Calculated properties

Pb$_5$SSe$_2$Te$_2$ (space group R3m, No. 160); LDA; minimum optical phonon frequency ω$_{min}$ at the Γ point (imaginary modes negative): 26.63 cm⁻¹
HgZn3SeTe3 (space group R3m), at 2 GPa; Stillinger-Weber (force field); minimum optical phonon frequency ω$_{min}$ at the Γ point (imaginary modes negative): 35.62 cm⁻¹
ZrSn$_2$S$_3$Se$_3$ (space group P3m1, No. 156), biaxially strained by +0.5% in the (0001) plane; r2SCAN+D3(BJ); minimum optical phonon frequency ω$_{min}$ at the Γ point (imaginary modes negative): 19.80 cm⁻¹
B19 TiPd, [001]–[100] shear strain: +1.12%; SevenNet-l3i5 (machine-learned potential); minimum optical phonon frequency ω$_{min}$ at the Γ point (imaginary modes negative): 67.65 cm⁻¹
TiTaO$_4$ (space group I4$_1$md, No. 109); PBEsol; minimum optical phonon frequency ω$_{min}$ at the Γ point (imaginary modes negative): 82.73 cm⁻¹
SrBi$_2$HfO$_6$ (space group R3, No. 146); r2SCAN+D3(BJ); minimum optical phonon frequency ω$_{min}$ at the Γ point (imaginary modes negative): 72.48 cm⁻¹; mean clamped-ion dielectric constant: 5.104; long-wavelength index of refraction (isotropic average): 2.259; optical anisotropy Δn (n$_e$ − n$_o$): -0.071
LiMgH$_3$ (space group R3c, No. 161), [11$\bar{2}$0]–[1$\bar{1}$00] shear strain: +2.25%; r2SCAN+D3(BJ); minimum optical phonon frequency ω$_{min}$ at the Γ point (imaginary modes negative): 209.9 cm⁻¹; mean clamped-ion dielectric constant: 3.630; long-wavelength index of refraction (isotropic average): 1.905
Ba2MgSb2 (space group Cmc21); PET-MAD-S 1.6 (machine-learned potential); minimum optical phonon frequency ω$_{min}$ at the Γ point (imaginary modes negative): 50.80 cm⁻¹; mean phonon thermal conductivity κ$_{ph}$ at a temperature of 300 K: 1.371 W m-1 K-1; lattice thermal conductivity (κ$_{xx}$ + κ$_{yy}$ + κ$_{zz}$)/3 at 300 K with one isotope per element: 1.380 W m-1 K-1
RbRaF6 (space group Pm-3), +2% uniaxial strain along [001]; r²SCAN; minimum optical phonon frequency ω$_{min}$ at the Γ point (imaginary modes negative): 69.68 cm⁻¹
RuIn3 (space group P42/mnm); r²SCAN; minimum optical phonon frequency ω$_{min}$ at the Γ point (imaginary modes negative): 48.38 cm⁻¹; mean phonon thermal conductivity κ$_{ph}$ at a temperature of 300 K: 3.974 W m-1 K-1; phonon thermal conductivity κ$_{ph}$ in the plane normal to c at 300 K: 4.204 W m-1 K-1; c-axis lattice thermal conductivity at 300 K: 3.514 W m-1 K-1; lattice thermal conductivity (κ$_{xx}$ + κ$_{yy}$ + κ$_{zz}$)/3 at 300 K with one isotope per element: 3.987 W m-1 K-1 [measured: thermal conductivity 2 W/(m K) (polycrystal, 290 K, steady state), thermal conductivity 5.5 W/(m K) (300 K, less the electrons' part, lattice part)]
alpha-V$_2$O$_5$ (space group Pmmn, No. 59), +3% equibiaxial strain in (100), other strain components zero; r2SCAN+D3(BJ); minimum optical phonon frequency ω$_{min}$ at the Γ point (imaginary modes negative): 71.19 cm⁻¹; mean clamped-ion dielectric constant: 4.968; long-wavelength index of refraction (isotropic average): 2.229 [measured: unstrained V2O5 (Pmmn): electronic permittivity 4, refractive index 2.42]
Pt$_3$Cd$_2$ (space group P$\bar{3}$m1, No. 164); PET-MAD-S 1.6 (machine-learned potential); minimum optical phonon frequency ω$_{min}$ at the Γ point (imaginary modes negative): 44.24 cm⁻¹